{"formula": "VHf2Pt2S10", "sg": "P-3m1", "xc": "r2SCAN+rVV10", "maximum local spin moment [μ_B]": 1.308}
{"formula": "Zr2PdCu", "sg": "P4/mmm", "case": "+2% [110] uniaxial strain", "xc": "PBEsol", "volume [Å³ per atom]": 17.5}
{"formula": "MnRu2Al3", "sg": "P4/mmm", "case": "on the lattice of MnFe2Al3", "xc": "HSE06", "remark": "doubtful: a control may not isolate what it is meant to, or may not be quite as described", "density of states N(E) averaged over approximately EF ± 0.2 eV [states/eV per atom]": 0.294, "degree of spin polarisation around EF [%]": -32.07, "maximum local spin moment [μ_B]": 3.663}
{"formula": "WNiAl", "sg": "Cmmm", "xc": "rSCAN", "remark": "doubtful: it includes the strain energy of another functional's geometry", "ΔHf [eV/atom]": -0.15}
{"formula": "NbCoGe", "sg": "Pnma", "xc": "vdW-DF2", "theoretical VBM–CBM gap [eV]": 0.00}
{"formula": "chalcopyrite AgAlTe2", "case": "+3% equibiaxial strain in (100), other strain components zero", "xc": "optB86b-vdW", "theoretical smallest valence-to-conduction band gap at the same k-point [eV]": 0.938, "lab value": "unstrained AgAlTe2 (I-42d): band gap 2.27 eV"}
{"formula": "Na2H16SO12", "sg": "P-1", "case": "+2.25% biaxial strain in the (001) plane, other dimensions held", "xc": "rVV10", "theoretical VBM–CBM gap [eV]": 4.66}
{"formula": "Zr3Pd2Ni2Bi2Sb2", "sg": "Pm", "xc": "r2SCAN", "density of states N(E) averaged over approximately EF ± 0.4 eV [states/eV per atom]": 0.432}
{"formula": "AgZnGaS3", "sg": "Cm", "case": "under biaxial strain of +2% in the (001) plane", "xc": "HSE06", "remark": "doubtful", "harmonic average of the effective mass of holes over crystal directions [m₀]": 1.194}
{"formula": "Ca2Pd4AgSb3", "sg": "P-4m2", "xc": "MS1", "remark": "doubtful", "density of states N(E) averaged over approximately EF ± 0.2 eV [states/eV per atom]": 0.410}
{"formula": "NbAg", "sg": "P4/mmm", "xc": "LDA", "density of states N(E) averaged over approximately EF ± 0.2 eV [states/eV per atom]": 0.929, "mean carrier speed at the Fermi energy [10⁵ m/s]": 5.379}
{"formula": "PdCdCu3", "sg": "C2/c", "xc": "MACE-MPA-0 (machine-learned potential)", "remark": "without LO-TO splitting", "highest phonon wavenumber at q = 0 (without LO–TO splitting) [cm^-1]": 214}
{"formula": "Y2SnC", "sg": "P63/mmc", "xc": "PBEsol", "c33 [GPa]": 162.5, "c44 [GPa]": 51.65, "νH": 0.239, "speed of sound (longitudinal, polycrystalline) [km s⁻¹]": 5.141, "polycrystalline transverse sound velocity [km s⁻¹]": 3.010, "Debye temperature (elastic) [K]": 355.7}
{"formula": "Al2SSe2", "sg": "Cc", "case": "-1% [001] uniaxial strain", "xc": "GLLB-SC", "CBM effective mass [m₀]": 0.28}
{"formula": "NiFe", "sg": "Pm-3m", "xc": "r2SCAN", "net magnetization [μ_B/atom]": 1.87, "lab value": "Fe0.5Ni0.5 (alloy, Fm-3m): saturation moment per atom 1.65 μB (magnetisation)"}
{"formula": "RuRh4Ni5", "sg": "P3m1", "case": "under biaxial strain of +0.75% in the (0001) plane", "xc": "PET-OMat-S (machine-learned potential)", "strain-induced change in total energy [meV atom⁻¹]": 1.773, "average in-plane normal stress (+ tensile, − compressive) [GPa]": 2.934}
{"formula": "LiLa2FeO6", "sg": "R-3", "case": "+0.75% [0001] uniaxial strain", "xc": "WC", "remark": "not the ground state", "maximum local spin moment [μ_B]": 2.287}
{"formula": "S7O6F30", "sg": "R-3", "xc": "HSE06+BSE", "binding energy of the lowest Q = 0 exciton [eV]": 2.742, "energy of the lowest optically active exciton [eV]": 3.179}
{"formula": "Fe9Al2Ge", "sg": "P-3m1", "xc": "r2SCAN", "calculated density [g/cm^3]": 7.189, "mean nearest-neighbour (NN) spacing [angstrom]": 2.569, "unit cell dimension a [angstrom]": 5.155, "lattice parameter c [angstrom]": 6.316, "average distance from the Ge site to its 12 nearest neighbors [angstrom]": 2.578}
{"formula": "NiRu3Co2", "sg": "Amm2", "case": "under biaxial strain of +4.5% in the (100) plane", "xc": "r2SCAN", "net magnetization [μ_B/atom]": 0.78}
{"formula": "CaCo2Sn2", "sg": "I4/mmm", "xc": "r2SCAN", "B0 [GPa]": 86}
{"formula": "BeCu2SiTeSe3", "sg": "Pm", "xc": "PBEsol+D3", "remark": "doubtful: it includes the strain energy of another functional's geometry", "energy relative to the P1 ordering with 67% unlike pairs [meV atom⁻¹]": 110.2}
{"formula": "Sn2Si5C6Ge", "sg": "R3m", "case": "external pressure of 7.5 GPa", "xc": "r2SCAN", "dilatation ΔV/V [%]": -4.231}
{"formula": "HfNi4Au", "sg": "F-43m", "xc": "HSE06", "ΔHf [eV/atom]": -0.35}